DFT results

According to r2SCAN, of the electrons alone, at long wavelengths, KI5O12 (C2) has a refractive index of 1.969 and a birefringence of 0.303.
According to r2SCAN, of the electrons alone, at long wavelengths, rhombohedral KAsF6 (R-3) has a refractive index of 1.402 and a birefringence of 0.012.
At the r2SCAN, of the electrons alone, at long wavelengths level, cubic K3TlF6 (Pn-3) shows a refractive index of 1.434 and a birefringence of 0.000.
At the r2SCAN, of the electrons alone, at long wavelengths level, monoclinic Sr3As2O2Te4 (C2) shows a refractive index of 3.116 and a birefringence of 1.389.
At the r2SCAN, of the electrons alone, at long wavelengths level, monoclinic RbKWO4 (C2/m) shows a refractive index of 1.600 and a birefringence of 0.017.
According to r2SCAN, of the electrons alone, at long wavelengths, orthorhombic BaTiO3 (C2221) has a refractive index of 2.205 and a birefringence of 0.177. Experiment gives BaTiO3 (P4mm) a refractive index of 2.4 (average index). Experiment gives BaTiO3 (tetragonal, P4mm) a size of the birefringence of 0.055 (single crystal, at 589 nm, 298 K).
At the r2SCAN, of the electrons alone level, orthorhombic CN (Pnnm) shows a refractive index of 2.248 and a birefringence of 0.143. Experimentally, CN (Pbca) has a refractive index of 1.462 (film, at 670 nm, 100 K, two-laser interferometry).
At the r2SCAN, of the electrons alone level, orthorhombic Rb2TiSe3 (Cmcm) shows a refractive index of 2.338 and a birefringence of 0.823.
At the r2SCAN, of the electrons alone level, cubic ZrAuGa (F-43m) shows a refractive index of 4.434 and a birefringence of 0.000.
According to r2SCAN, of the electrons alone, at long wavelengths, NaScF4 (P4/nbm) has a refractive index of 1.509 and a birefringence of 0.061. Experiment gives NaScF4 (hexagonal) a refractive index of 1.431 (at 589 nm, in the basal plane).
At the r2SCAN, of the electrons alone, at long wavelengths level, orthorhombic PbLuCuSe3 (Cmcm) shows a refractive index of 3.220 and a birefringence of 0.189.
According to r2SCAN, of the electrons alone, at long wavelengths, RbTlWO4 (C2) has a refractive index of 1.775 and a birefringence of 0.082.
At the r2SCAN, of the electrons alone level, NaCoSe2 (P-3m1) shows a refractive index of 3.460 and a birefringence of 1.190.
According to r2SCAN, of the electrons alone, at long wavelengths, monoclinic Na2CdSnS4 (Pc) has a refractive index of 2.021 and a birefringence of 0.038.
At the r2SCAN, of the electrons alone, at long wavelengths level, Cs2SiF6 (Fm-3m) shows a refractive index of 1.403 and a birefringence of 0.000. As measured, Cs2SiF6 (Fm-3m) has a refractive index of 1.391 (cubic, at 589 nm).
At the r2SCAN, of the electrons alone, at long wavelengths level, BaBeF4 (Pnma) shows a refractive index of 1.485 and a birefringence of 0.014. Measurements on BaBeF4 (phase not stated) find a refractive index of 1.456 (at 589 nm, middle principal value).
According to r2SCAN, of the electrons alone, at long wavelengths, BeSiF6 (Imm2) has a refractive index of 1.362 and a birefringence of 0.009.
At the PBEsol, of the electrons alone, at long wavelengths level, orthorhombic PON (Pnma) shows a refractive index of 1.685 and a birefringence of 0.270.
At the r2SCAN, of the electrons alone, at long wavelengths level, CuZnP (F-43m) shows a refractive index of 4.376.
According to r2SCAN, of the electrons alone, at long wavelengths, monoclinic SmO(OH) (P21) has a refractive index of 1.892 and a birefringence of 0.075.
At the PBEsol, of the electrons alone, at long wavelengths level, monoclinic Ho2MgTiO6 (P21/c) shows a refractive index of 2.273 and a birefringence of 0.076.
At the r2SCAN, of the electrons alone, at long wavelengths level, TlI5 (P-1) shows a refractive index of 2.908 and a birefringence of 2.122.
At the r2SCAN, of the electrons alone, at long wavelengths level, gittinsite (CaZrSi2O7) shows a refractive index of 1.781 and a birefringence of 0.047. As measured, it has a refractive index of 1.736 (gittinsite, at 589 nm).
According to r2SCAN, of the electrons alone, at long wavelengths, trigonal KAlMo2O8 (P-3m1) has a refractive index of 1.719 and a birefringence of 0.038.